Computed values

MoRu6, (001) film, about 12 Å thick ({210} on the underlying cubic axes), with Ni for the outermost Ru; r2SCAN meta-GGA; WF: 4.49 eV
Li2BaCaP2 (No. 164), (11-20)-oriented surface, film thickness 11.0 Å; r²SCAN+SOC; ionization potential (IP): 3.50 eV
Ta4AuSiC2 (No. 187); OFR2; electronic density of states near the Fermi level (within about 0.4 eV): 0.419 states/eV per atom
Ta2MoO6 (No. 136), (001)-oriented surface, film thickness 17.0 Å; SCAN+rVV10 (remark: doubtful: it includes the strain energy of another functional's geometry); E_surf: 2.54 J/m²
Hf3CN2 (No. 123), Pb_{Hf} center (next to 2 C and 4 N), 1 in every 24 substituted; rMS-RPBEl (remark: doubtful: it includes the strain energy of another functional's geometry); substitutional energy: 7.82 eV
CsZnInP2 (No. 12), (110)-oriented surface, film thickness 11.9 Å; r2SCAN meta-GGA; ionization potential (IP): 3.22 eV
Sn6SiO8 (F-43m); HSE06 hybrid DFT; computed largest energy gap near the Fermi level: 2.249 eV; computed gap between the highest occupied and lowest unoccupied levels: 2.249 eV
Ta2NbP3 (No. 155), (10-10)-oriented surface, film thickness 6.6 Å; HSE06 hybrid DFT; computed energy band gap: 0.00 eV
In3Ga2P4As (Cm), neutral Cu interstitial, 30-atom cell, from the pure elements; PET-MAD-S 1.6+D3(BJ) (machine-learned potential); defect formation enthalpy ΔH_f: 1.25 eV
Ta4VCrC4 (No. 166), neutral H_{i} center, supercell size: 40 atoms; r2SCAN meta-GGA; greatest distance moved by any host atom: 0.027 Å
Hf2Zr2PtCu (No. 6); DFT (PBEsol); electronic density of states near the Fermi level (within about 0.4 eV): 0.689 states/eV per atom; Hf4PtCu–Zr4PtCu mixing energy (Cmmm endmembers as reference): 2.257 meV atom⁻¹
ordered Hg0.25Mg0.75Te (No. 25); DFT (PBEsol); m_h* (harmonic average over directions): 0.536 m0; G_VRH: 12.09 GPa; VRH-averaged elastic modulus E: 32.77 GPa; maximum zone-centre vibrational frequency of the computational cell: 271.8 cm^-1; VRH Poisson's ratio: 0.355; polycrystalline P-wave velocity: 3.333 km s⁻¹
HfTi3Al2C2 (No. 156), neutral C_{i} center, supercell size: 32 atoms; r²SCAN-L; electronic density of states near the Fermi level (within about 0.4 eV): 0.423 states/eV per atom
In2Ge2O7 (Fd-3m), Rh substituting for In, 1 in 8; HISS; computed largest energy gap near the Fermi level: 3.566 eV; computed gap between the highest occupied and lowest unoccupied levels: 3.566 eV; cell spin magnetic moment: 2 μB; highest spin magnetic moment among all atomic sites: 1.424 μB [measured: undoped In2Ge2O7 (C2/m): band gap = 4.43 eV]
WCrMn4 (No. 216), Mo_{W} center, 1 in every 4 substituted; r2SCAN meta-GGA; substitutional energy: 0.06 eV
BaTi2Nb2O6 (No. 123), neutral v_{Nb} center, 33-atom supercell, referenced to the pure elements; r2SCAN meta-GGA; defect formation enthalpy ΔH_f: 2.52 eV
Sn4SO2Se3Te2 (No. 6); DFT (PBEsol); computed energy band gap: 0.00 eV
Cu2CdGeSe2Te2 (No. 42), Bi_{Te} center, 1 in every 8 substituted; r²SCAN+SOC; electronic density of states near the Fermi level (within about 0.4 eV): 0.164 states/eV per atom
MgAg3 (No. 12), neutral Mg_{Ag} center (site 3 of 3), supercell size: 32 atoms; r2SCAN meta-GGA; electronic density of states near the Fermi level (within about 0.4 eV): 0.263 states/eV per atom
ordered Hg0.4Zn0.6S (No. 44), (100)-oriented surface, film thickness 7.8 Å; GAM; computed E_g (direct): 1.870 eV
Hf2Fe7 (No. 12); r2SCAN meta-GGA; lattice parameter a: 4.814 Å; cell length b: 8.403 Å; length of lattice vector c: 6.327 Å
LaYGe3 (No. 63), (001)-oriented surface, film thickness 4.0 Å; HSE06 hybrid DFT; computed energy band gap: 0.00 eV
AgAl (P4/mmm); EAM (force field); mean atomic volume: 16.7 A^3/atom [measured: AgAl (R-3m): volume = 17.18 Å³/atom (diffraction)]
Cd7Se5Te2 (No. 119), neutral Cd_{Te} center, supercell size: 28 atoms; r²SCAN+rVV10 (remark: doubtful: the moment doesn't fit the electron count, so bands are partly filled on this k-mesh); cell spin magnetic moment: 0.790 μB; highest spin magnetic moment among all atomic sites: 0.092 μB